{"compound": "SnIn₂HgAu₂", "space_group": "No. 115", "method": "r2SCAN", "enthalpy of formation [eV atom⁻¹]": -0.18}
{"compound": "SbCl₃F₂", "space_group": "No. 82", "method": "HSE06 with spin-orbit coupling where it matters, at 300 K", "electron density-of-states effective mass (HSE06) [m0]": 0.76}
{"compound": "Ag₂TeS₃", "space_group": "No. 9", "method": "BSE on r2SCAN", "linear dichroism in S K-edge XAS [Mb]": 0.36, "BSE core-exciton binding energy of the first S K-edge peak [eV]": 0.6}
{"compound": "PuBaO₃", "space_group": "No. 62", "method": "Meep, on r2SCAN with the gap of HSE06", "wire-grid polarizer extinction ratio at 365 nm [dB]": 5.6, "wire-grid transmittance T at λ = 365 nm [%]": 83}
{"compound": "CdCu₂SiTeS₃", "space_group": "No. 8", "method": "r2SCAN", "shear modulus G [GPa]": 28, "E [GPa]": 74}
{"compound": "SnInAgS₄", "space_group": "No. 91", "method": "r2SCAN", "net magnetization [Bohr magnetons per atom]": 0.00}
{"compound": "V₂CuSrO₇", "space_group": "No. 62", "method": "r2SCAN+U", "V/N [Å³ per atom]": 13.3, "measured": "volume 13.35 Å³/atom (diffraction)"}
{"compound": "beta-VAg₃O₄", "method": "r2SCAN, without spin-orbit coupling, over all directions", "electron effective mass [m0]": 0.68}
{"compound": "GdSbTe3", "space_group": "R3m", "method": "r2SCAN", "shear modulus G [GPa]": 16, "E [GPa]": 39}
{"compound": "Ti4AlBN2", "space_group": "P63/mmc", "method": "r2SCAN", "ħω_p (r²SCAN) [eV]": 2.96, "r2SCAN square-wire resistivity ρ (w = 8 nm, T = 300 K) [uOhm cm]": 43.1, "electrical resistivity due to phonon scattering at 77 K, calculated with Ziman's formula and the r2SCAN functional [uOhm cm]": 1.56, "Drude relaxation time at room temperature (r2SCAN) [fs]": 16.5, "temperature coefficient of the phonon-limited resistivity at room temperature in r2SCAN [% per K]": 0.478, "ratio of the largest to the smallest principal resistivity": 2.57}
{"compound": "MnMoZr", "space_group": "No. 74", "method": "r2SCAN", "1/α at 30.4 nm (TDDFT) [nm]": 9.0, "1/α at 58.4 nm (TDDFT) [nm]": 12.6, "R(30.4 nm) from TDDFT [%]": 2.04, "R(58.4 nm) from TDDFT [%]": 10.0}
{"compound": "Ca10InNb5O24", "space_group": "P-1", "method": "HSE06", "ρ_calc [g/cm³]": 4.47, "signed distance to the hull of all other phases (positive above) [meV per atom]": 3}
{"compound": "CsSn6Te8", "space_group": "C2/m", "method": "r2SCAN+rVV10", "net magnetization [Bohr magnetons per atom]": 0.00}
{"compound": "Sr₄N₂Cl₅", "space_group": "No. 71", "method": "vdW-DF3-opt2", "enthalpy of formation [eV atom⁻¹]": -2.10}
{"compound": "Fe₂Ca₂N₃", "space_group": "No. 12", "method": "HSE06", "computed Eg^dir [eV]": 1.59}
{"compound": "ScCsTe₂", "space_group": "No. 166", "method": "r2SCAN", "aa component of the lattice thermal conductivity tensor at room temperature (BTE with r2SCAN force constants) [W/(m·K)]": 2.11, "phonon thermal conductivity along b at room temperature from r²SCAN Boltzmann transport calculations [W/(m·K)]": 2.11, "κL along c at room temperature (r2SCAN-BTE) [W/(m·K)]": 1.63, "κ-weighted median phonon MFP (r2SCAN, BTE, 300 K) [nm]": 11.6, "lattice contribution to the thermal conductivity at room temperature (directional average, single isotope per element, r2SCAN + BTE) [W/(m·K)]": 1.96, "four-phonon scattering fraction for heat-carrying modes at room temperature from the Boltzmann transport equation with r2SCAN [%]": 10.2}
{"compound": "IrCdSr₃O₆", "space_group": "No. 167", "method": "time-dependent r2SCAN", "energy loss at the strongest EEL peak by time-dependent density functional theory [eV]": 32.4}
{"compound": "Pd₃MnO₆", "space_group": "No. 10", "method": "r2SCAN+U", "remark": "the magnetic order is undecided", "largest atomic magnetic moment [μ_B]": 2.68, "μ_0M_s [T]": 0.33, "absolute spin polarisation at the Fermi level [%]": 10, "ferromagnetic stabilization energy relative to the lowest competing magnetic order [meV per magnetic atom]": 1}
{"compound": "MnNiCuO₄", "space_group": "No. 95", "system": "temperature: 300, grain: 20", "method": "HSE06", "remark": "without scattering by spins", "maximum directional lattice thermal conductivity κ_lat at room temperature (BTE with HSE06 force constants) [W/(m·K)]": 4.30, "HSE06-BTE average κ_lat at room temperature with no isotope scattering [W/(m·K)]": 3.36, "aa component of the lattice thermal conductivity tensor at room temperature (phonon Boltzmann equation, DFT-HSE06) [W/(m·K)]": 2.84, "lattice thermal conductivity κb at room temperature from HSE06 BTE calculations [W/(m·K)]": 2.84, "component of the lattice thermal conductivity tensor along c at room temperature (DFT-HSE06, BTE) [W/(m·K)]": 4.30}
{"compound": "Ga₂MnSe₄", "space_group": "No. 82", "method": "r2SCAN+rVV10, with HSE06's ε∞", "highest zone-centre vibrational frequency including the LO shift [1/cm]": 278}
{"compound": "Mg2HgZn2Se5", "space_group": "I-4m2", "method": "DD-RSH-CAM with spin-orbit coupling", "computed DD-RSH-CAM minimum direct gap minus fundamental gap [eV]": 0.00}
{"compound": "CaC2-III", "space_group": "C2/m", "method": "HSE06", "enthalpy of formation [eV atom⁻¹]": -0.01, "measured": "CaC2 (I4/mmm): formation enthalpy -62.7 kJ/mol, or -0.217 eV/atom (298 K)"}
{"compound": "GaNa₃S₃", "space_group": "No. 14", "method": "r2SCAN", "static εr": 9.6}
{"compound": "trigonal Mg₃As₂", "system": "temperature: 300", "method": "Boltzmann equation in the hybrid HSE06", "orientationally averaged κph at room temperature from the BTE with HSE06 force constants [W/(m·K)]": 1.92, "HSE06-BTE phonon thermal conductivity at room temperature, minimised over all directions [W/(m·K)]": 1.83, "highest-to-lowest directional ratio of lattice thermal conductivity κl at room temperature obtained by solving the BTE with HSE06": 1.15, "average phonon linewidth-to-frequency ratio at room temperature from the Boltzmann transport equation with HSE06 [%]": 4.94, "off-diagonal fraction κOD/κL at room temperature from phonon Boltzmann transport at the HSE06 level [%]": 11.11}